First-principles data

[PET-OMat-S (machine-learned potential)] Co2AuZn [C2/m, no. 12]: volume = 13.5 Å³/atom
[DFT (PBEsol)] HfTiH4 [P4/mmm], 1 + 1 superlattice: volume = 7.7 Å³/atom
[MACE-MPA-0 (machine-learned potential)] Cu4O2SeS [P21, no. 4], superlattice with a 2 + 2 repeat (remark: doubtful): volume = 14.6 Å³/atom
[DFT (PBEsol)] Sn [P63/mmc, no. 194]: volume = 26.3 Å³/atom; vs measured: Sn (I41/amd): volume = 27.05 Å³/atom (diffraction)
[MS2] PbMgSe2 [P63mc, no. 186]: volume = 31.8 Å³/atom
[MACE-MPA-0 (machine-learned potential)] Cd4SSe2Te [Pmmm, no. 47]: volume = 24.3 Å³/atom
[DFT (LDA)] LiGaSe2 [P-3m1, no. 164]: volume = 18.3 Å³/atom; vs measured: LiGaSe2 (Pna21): volume = 22.98 Å³/atom (diffraction)
[PET-OMat-S (machine-learned potential)] AlSbO4 [P63mc, no. 186]: volume = 24.0 Å³/atom
[PET-OMat-S (machine-learned potential)] LaCoNiGe2 [P4/mmm, no. 123], superlattice with a 2 + 2 repeat: volume = 17.4 Å³/atom
[DFT (PBE)] MnRuO3 [R3c, no. 161]: volume = 10.3 Å³/atom
[DFT (PBEsol)] calcite-type AlBO3: volume = 7.9 Å³/atom; vs measured: volume = 7.91 Å³/atom (diffraction)
[DFT (PBEsol)] Mg2Si [Fm-3m]: volume = 21.1 Å³/atom; vs measured: volume = 21.22 Å³/atom (diffraction)
[AM05] ordered CsI0.5Br0.5 [P4/mmm, no. 123], superlattice with a 1 + 1 repeat: volume = 45.5 Å³/atom
[DFT (PBE)] AlAg [P4/mmm, no. 123], superlattice with a 3 + 3 repeat: volume = 17.1 Å³/atom; vs measured: AlAg (R-3m): volume = 17.18 Å³/atom (diffraction)
[PET-OMAD-S (machine-learned potential)] Ti2HfSiS8 [Pmma], 2 + 2 superlattice: volume = 19.2 Å³/atom
[DFT (LDA)] InAlAsP [Pmm2]: volume = 23.5 Å³/atom
[DFT (LDA)] Ag2AlGaTe4 [P3m1], 1 + 1 superlattice: volume = 29.6 Å³/atom
[DFT (PBE)] LuSbPNF2 [Pm, no. 6], superlattice with a 2 + 2 repeat: volume = 18.3 Å³/atom
[MACE-MPA-0 (machine-learned potential)] ordered Ta0.5Nb0.5C [Pmm2, no. 25]: volume = 11.7 Å³/atom
[PBE+D3(BJ)] Zr2S2TeSe [P3m1] (remark: doubtful): volume = 23.9 Å³/atom
[SevenNet-l3i5 (machine-learned potential)] LaScTaNbO8 [Cm], 2 + 2 superlattice: volume = 14.0 Å³/atom
[PET-OMat-S (machine-learned potential)] HfNbSi2C4 [P3m1, no. 156], superlattice with a 2 + 2 repeat: volume = 12.9 Å³/atom
[DFT (PBE)] Fe2CuPtNi4 [P2/m, no. 10], superlattice with a 1 + 1 repeat: volume = 12.0 Å³/atom
[DFT (PBE)] Cd3ZnS2Te2 [Pm, no. 6]: volume = 29.3 Å³/atom
[MACE-MPA-0 (machine-learned potential)] MoWRu4Co2 [P-6m2, no. 187], superlattice with a 2 + 2 repeat: volume = 13.7 Å³/atom
[PET-OMAD-S (machine-learned potential)] BaSrTi2O6 [Fm-3m, no. 225], superlattice with a 1 + 1 repeat: volume = 12.2 Å³/atom
[PET-MAD-S 1.6 (machine-learned potential)] ScTaAlAs [Pm, no. 6]: volume = 17.5 Å³/atom
[DFT (PBE)] HCdOCl [P63mc, no. 186]: volume = 16.1 Å³/atom; vs measured: volume = 14.87 Å³/atom (diffraction)
[SevenNet-0+D3(BJ) (machine-learned potential)] WMoSe2S2 [P3m1, no. 156], superlattice with a 2 + 2 repeat: volume = 18.8 Å³/atom
[PET-OMAD-S (machine-learned potential)] Al2Ga2P2AsSb [Cm, no. 8], superlattice with a 4 + 4 repeat: volume = 22.8 Å³/atom
[DFT (PBEsol)] Ga3As2Sb [I-4m2]: volume = 25.0 Å³/atom
[PBE+D3] ordered ZnS0.5Se0.5 [P3m1, no. 156]: volume = 21.2 Å³/atom